Within PET-OMAD-S (machine-learned potential), Heusler TiFe2Sn (Fm-3m) (-1.5% isotropic strain within the (001) plane) is found to have a strain energy E_s of 6.685 meV per atom and an average of the two in-plane principal stresses (tension taken as positive) of -5.445 GPa.
Within DFT (PBEsol), trigonal In2AlGaN4 (P3m1) (uniaxial strain ε = +0.8% along [11-20]) is found to have a cell length a of 3.330 Å, a length of lattice vector c of 10.93 Å, a mass density of 6.015 g/cm3, an average nearest-neighbor distance ⟨d_NN⟩ of 1.973 Å, a minimum first-shell distance around Al of 1.867 Å and a longest Al–X distance (X = first-shell neighbor) of 2.003 Å.
orthorhombic Cd3ZnTe2Se2 (Cmm2) was studied in DFT-LDA (remark: doubtful: the gap is so narrow that the bands may be inverted), where its average electron effective mass equals 0.03 m0.
Within HSEsol, rhombohedral lutetium orthoaluminate (R-3c) is found to have a computed minimum direct band gap of 6.835 eV.
Within PET-OMAD-S (machine-learned potential), monoclinic YIn2Cu3O6 (C2/m) (uniaxial strain ε = -1.2% along [001]) is found to have a strain energy E_s of 0.608 meV per atom and an axial stress under uniaxial loading (tensile positive) of -1.189 GPa.
Within DFT (PBE), cubic ZrNbF6 (Fm-3m) is found to have a mean atomic volume of 18 Å³/atom.
Within rVV10, orthorhombic AlB3N4 (Amm2) (remark: doubtful) is found to have a unit-cell parameter b of 13.09 Å.
Within DFT (PBEsol), hexagonal NaLaPt10 (P6/mmm) is found to have a D(E) averaged from about 0.4 eV below to about 0.4 eV above E_F of 0.674 states/eV per atom.
A freestanding sheet of WMoS4 was studied in GFN1-xTB (tight binding), where its lowest optical-branch frequency at the BZ center (negative for an imaginary mode) equals 116.3 cm^-1.
tetragonal Zr3Nb3C2N4 (P4mm) (under biaxial strain of +3% in the (001) plane, other dimensions fixed) was studied in DFT (PBE), where its average nearest-neighbor distance ⟨d_NN⟩ equals 2.244 Å, its minimum first-shell distance around Zr equals 2.250 Å and its longest Zr–X distance (X = first-shell neighbor) equals 2.349 Å.
Within PET-MAD-S 1.6+D3(BJ) (machine-learned potential), monoclinic SnZr3S2Se6 (Pm) is found to have a mean atomic volume of 25 Å³/atom.
Within DFT (PBE), AsCoO3 (P4mm) (at 6 GPa) is found to have a D(E) averaged from about 0.2 eV below to about 0.2 eV above E_F of 0.352 states/eV per atom.
Within MACE-MPA-0 (machine-learned potential), monoclinic Ti3SiO8 (C2/m) is found to have a mean atomic volume of 10 Å³/atom.
Within Tersoff (force field), trigonal SiGe (P3m1) (pressure: 3 GPa) is found to have a mean atomic volume of 21 Å³/atom.
Within PET-OMat-S (machine-learned potential), tetragonal Zn5S3Se2 (I-4m2) is found to have an incompressibility of 63 GPa.
CdPbAs2 (Aem2) was studied in r2SCAN meta-GGA, where its mass density equals 6.468 g/cm3, its average nearest-neighbor distance ⟨d_NN⟩ equals 2.659 Å, its cell length a equals 8.797 Å, its unit-cell parameter b equals 8.829 Å, its length of lattice vector c equals 12.41 Å and its ⟨d_NN⟩ (Pb site, 4-fold coordination) equals 2.734 Å.
Within DFT (PBEsol), monoclinic Al3B5N8 (Cm) (uniaxial strain ε = +2% along [100]) is found to have a strain energy E_s of 4.551 meV per atom and an axial stress under uniaxial loading (tensile positive) of 9.667 GPa.
Within DFT (PBE), wurtzite magnesium telluride (+1.5% isotropic strain within the (10-10) plane) is found to have a static dielectric constant of 8. Experiment gives unstrained MgTe (β, wurtzite, P63mc) a static permittivity of 6.1.
Within GFN1-xTB (tight binding), hexagonal W3MoSe8 (P-6m2) (-1% isotropic strain within the (0001) plane) is found to have an average electron effective mass of 0.80 m0.
Within DFT (PBE), InSb (Pmmn) (-2.25% uniaxial strain along [100], other dimensions held) is found to have an average nearest-neighbor distance ⟨d_NN⟩ of 3.067 Å, a minimum first-shell distance around Sb of 3.067 Å and a longest Sb–X distance (X = first-shell neighbor) of 3.268 Å.
Within r2SCAN meta-GGA, Ag3Bi2SbSe6 (P-3m1) is found to have a mean atomic volume of 24 Å³/atom.
trigonal Hf2TiN3 (P-3m1) was studied in WC, where its D(E) averaged from about 0.2 eV below to about 0.2 eV above E_F equals 0.336 states/eV per atom.
Ga2AlP2Sb (Imm2) (-1.5% biaxial strain in the (001) plane) was studied in DFT (PBEsol) (remark: doubtful), where its average electron effective mass equals 0.16 m0.
rhombohedral Ba2BiTaO6 (under biaxial strain of +2% in the (0001) plane, other dimensions fixed) was studied in HSE06@PBE, where its computed band gap equals 3.7 eV. As measured, Ba2BiTaO6 (R-3) has a band gap of 3.2 eV (film, 40 nm, optical absorption).